compound & symmetry & system & measured & theory & remark & result \\
\hline
HoN & Fm-3m & - & HoN (Fm-3m): smallest direct gap 1.48 eV (film, optical spectroscopy) & r2SCAN+D4 & 4f levels left out & calculated band gap 0.4 eV \\
monoclinic AsK$_3$Se$_{11}$Ta$_2$ & Cc & - & - & r2SCAN+rVV10 & - & calculated band gap 1.4 eV \\
orthorhombic GeS & - & at the r2SCAN+rVV10 geometry & smallest direct gap 1.7 eV (single crystal, 20 K, photoreflectance) & DD-r2SCANH with spin-orbit coupling & - & calculated least direct gap 1.74 eV \\
Fe2As & P4/nmm & - & volume 13.10 Å³/atom (diffraction) & DFT-PBE & - & volume 13 Å³ per atom \\
tetragonal GaZr$_2$ & I4/mcm & - & volume 20.39 Å³/atom (diffraction) & r2SCANh & - & volume 20 Å³ per atom \\
chalcopyrite AlCuS$_2$ & - & - & volume 18.38 Å³/atom (diffraction) & r2SCAN, at 300 K with vibrations & - & volume 19 Å³ per atom \\
cubic Mo & Im$\bar{3}$m & - & - & revTPSS & - & net magnetic moment 0.0 μB per atom \\
C15 LaRh2 & Fd-3m & - & - & PBE+D3 & - & net magnetic moment 0.0 μB per atom \\
bixbyite-type S$_3$Tm$_2$ & - & - & - & vdW-DF3-opt2 & - & formation energy -2.2 eV per atom \\
L12 Al$_3$Sc & Pm$\bar{3}$m & - & formation enthalpy -174 kJ/mol (L12 ordered cubic, 300 K) & vdW-DF2 & - & formation energy -0.5 eV per atom \\
cubic CdIn$_2$S$_4$ & - & - & - & vdW-DF-cx & - & formation energy -0.6 eV per atom \\
cubic AlS$_8$V$_4$ & F$\bar{4}$3m & - & - & r2SCAN+D3 & - & spin moment of V 1.15 μB \\
Heusler HfNi$_2$Sn & - & - & - & vdW-DF2 & - & formation energy -0.3 eV per atom \\
monoclinic AuI$_3$Rb & C2/m & at the r2SCAN+rVV10 geometry & band gap 1.11 eV (distorted double perovskite, monoclinic, powder absorption spectroscopy) & r2SCAN0 & - & calculated band gap 1.4 eV \\
CrAs & Pnma & - & a = 5.741, b = 3.486, c = 6.222 Å (diffraction, on the paper's own axes) & revPBE & - & lattice constant a 5.653 Å; lattice constant b 3.681 Å; lattice constant c 6.229 Å \\
rock-salt CaS & Fm-3m & - & volume 23.03 Å³/atom (diffraction) & DFT-PBEsol & - & volume 22 Å³ per atom \\